Calculated properties

Calculations on Ti₂MoAu (space group #225) with DFT-HSE06 (remark: without LO-TO splitting) yield a maximum zone-center phonon frequency (no LO-TO splitting) of 244 1/cm.
Calculations on BeCuGaSe₃ (space group #8) with DFT-r2SCAN yield a cell volume per atom of 20.2 Å^3/atom.
Calculations on Ir₂AgAuSn₈ (space group #139) (strained +4.5% in shear between [001] and [100]) with r²SCAN+SOC yield a DOS within ~0.4 eV of EF of 0.393 states/eV per atom, an E_strained − E_unstrained of 3.254 meV per atom and a shearing stress (τ) of 1.004 GPa.
Calculations on KO₄Cl (space group #121) with DD-PBE0 yield a calculated band gap of 10.96 eV. When KO4Cl (Pnma) is measured, the band gap is 6.0 eV (approximate value).
With DFT-r2SCAN, we obtain for chalcopyrite copper indium ditelluride a lowest zone-centre optic mode frequency (negative when imaginary) of 51.25 1/cm, a lattice thermal conductivity at room temperature, averaged over x, y and z of 7.791 W/(m·K), a κL (⊥ c, 300 K) of 7.782 W/(m·K), a lattice contribution to the c-axis thermal conductivity at room temperature of 7.808 W/(m·K) and a direction-averaged lattice contribution to the thermal conductivity at room temperature with every element isotopically pure of 7.888 W/(m·K). Measurements on it find a thermal conductivity of 5.9 W/(m K) (300 K, less the electrons' part, lattice part) and a thermal conductivity of 4.9 W/(m K) (chalcopyrite, 300 K).
Calculations on HfWGa₄ (space group #216) with PET-OMat-S (machine-learned potential) yield a cell volume per atom of 16.1 Å^3/atom.
With DFT-r2SCAN, we obtain for B2PSb (space group R3m) (+0.5% uniaxial strain along [0001]) a lowest zone-centre optic mode frequency (negative when imaginary) of 86.40 1/cm, a lattice thermal conductivity at room temperature, averaged over x, y and z of 109.0 W/(m·K), a κL (⊥ c, 300 K) of 141.2 W/(m·K) and a direction-averaged lattice contribution to the thermal conductivity at room temperature with every element isotopically pure of 129.6 W/(m·K).
Calculations on bismuth indate (space group #161) with GW (G₀W₀@r²SCAN) yield a calculated band gap of 4.18 eV.